At the MACE-MPA-0 (machine-learned potential) level, Cu2TlTe2 [I4/mmm] shows a volume of 25.6 A^3/atom.

At the PBEsol level, Y2TaNbO8 [C2] ((010)-plane biaxial strain: -1.2%) shows a volume of 11.9 A^3/atom.

At the PET-OMat-S (machine-learned potential) level, In4Al2P3As3 [Cm] shows a volume of 25.8 A^3/atom.

According to PBE, PbCa3O4 [C2/m] has a volume of 15.2 A^3/atom.

According to PBE, Al3O4 [Imma] has a volume of 9.8 A^3/atom.

At the PET-MAD-S 1.6 (machine-learned potential) level, Cu2HgSiTe4 [I-4] shows a volume of 28.2 A^3/atom.

According to MACE-MPA-0 (machine-learned potential), NbRh2 [P6422] (at a pressure of 4.5 GPa) has a volume of 15.3 A^3/atom.

At the LDA level, Cs2CdSeSO6 [R3m] (at a pressure of 1.5 GPa) shows a volume of 16.8 A^3/atom.

According to PBE, NaCrP2S7 [C2] ((001)-plane biaxial strain: +2.4%) has a volume of 25.8 A^3/atom.

Experimentally, unstrained K2HgO2 (I4/mmm) has a volume of 21.47 Å³/atom (diffraction). According to PET-OMat-S (machine-learned potential), K2HgO2 [I4/mmm] (uniaxial strain ε = -0.5% along [110]) has a volume of 22.5 A^3/atom.

According to r2SCAN+D3(BJ), W2SSe3 [P3m1] has a volume of 19.9 A^3/atom.

At the rev-vdW-DF2 level, Sn4S3Se [Imm2] shows a volume of 24.8 A^3/atom.